[HSE06@PBE] tetragonal ordered Zr₀.₇₅Hf₀.₂₅O₂ (P-4m2), +1.5% (001) biaxial strain: computed smallest direct gap = 5.978 eV
[PBE+U] orthorhombic ordered Ti₀.₅Zr₀.₅O₂ (Cmmm), lattice parameters set to HfZrO₄ values: computed smallest direct gap = 2.168 eV [measured: unstrained Ti0.5Zr0.5O2 (alloy, Pbcn): band gap = 3.65 eV (diffuse reflectance at room temperature)]
[GW (G0W0 from PBE)] orthorhombic BC₂N (Pmm2), [010] axis strained uniaxially by +4.5%: computed smallest direct gap = 2.567 eV
[DFT-PBEsol] Ba2ZrSnO6 (P4/mmm), -1% uniaxial strain along [001]: computed smallest direct gap = 2.659 eV [measured: unstrained BaZr0.5Sn0.5O3 (alloy, Pm-3m): band gap = 4.2 eV (UV-vis diffuse reflectance at room temperature)]
[DFT-HSE06] cubic magnesium methanide (Fm-3m): computed smallest direct gap = 2.316 eV
[HSE06@PBE] tetragonal Zr₂HfGeO₈ (I-4): computed smallest direct gap = 6.357 eV
[PBE0] cubic La₂RuTiO₆ (lanthanum ruthenium titanium oxide) (Fm-3m), under 10 GPa: computed smallest direct gap = 2.851 eV
[GLLB-SC] cubic ordered Sn₀.₇₅Si₀.₂₅C (P-43m), -2.4% (001) biaxial strain: computed smallest direct gap = 2.572 eV
[DFT-PBEsol] monoclinic Pb₃SSe₂ (C2/m) (remark: doubtful: it relaxed to a cell whose proportions differ from the given one's by over 8%): computed smallest direct gap = 0.163 eV
[DFT-HSE06] rhombohedral ScAlGa₂O₆ (scandium aluminum gallium oxide) (R3): computed smallest direct gap = 5.594 eV
[GW (G0W0 from PBE)] orthorhombic hafnium germanate (Cmmm): computed smallest direct gap = 2.963 eV
[PBE+D3(BJ)] AgLiClBr (P3m1): computed smallest direct gap = 2.023 eV
[GLLB-SC] SnSe, sheet (remark: doubtful: the k-points may have missed a band edge, or a crossing of bands): computed smallest direct gap = 1.389 eV
[LAK] AlGa3O6 (R-3): computed smallest direct gap = 4.666 eV [measured: Al0.5Ga1.5O3 (alloy, monoclinic beta, C2/m): band gap = 5.15 eV (film, XPS energy loss onset)]
[HSEsol] orthorhombic Ge₂SnTiO₆ (Pmm2): computed smallest direct gap = 3.017 eV
[HSE06@PBE] orthorhombic ordered Si₀.₅Ge₀.₅ZrO₄ (Pmm2), under 1 GPa: computed smallest direct gap = 3.136 eV
[DFT-PBE] rhombohedral ordered LiTa₀.₅Nb₀.₅O₃ (R3), +2% (0001) biaxial strain: computed smallest direct gap = 3.508 eV
[revPBE] tetragonal Ba₂SnTiO₆ (barium tin titanium oxide) (P4/mmm): computed smallest direct gap = 2.143 eV
[WC] rhombohedral GaAlO₃ (gallium aluminum oxide) (R32): computed smallest direct gap = 4.150 eV [measured: GaAlO3 (alloy, R-3c): band gap = 6.45 eV (film, XPS energy-loss onset)]
[HSE06@PBE] Ca2AlTaO6 (I4/m), -3% uniaxial strain along [100]: computed smallest direct gap = 5.909 eV
[PBE0@PBE] tetragonal LaBiAl₂O₆ (lanthanum bismuth aluminum oxide) (I-42m), +3.6% (001) biaxial strain: computed smallest direct gap = 4.617 eV
[PBE+D3] In2GeSiO7 (Cm), +3.6% biaxial strain in the (001) plane: computed smallest direct gap = 2.204 eV
[HSEsol] zinc-blende Si₀.₅Ge₀.₅ (F-43m): computed smallest direct gap = 2.438 eV
[HSE06@PBE] Sn3S5Se (P3m1), -2.25% biaxial strain in the (0001) plane, other dimensions held: computed smallest direct gap = 1.923 eV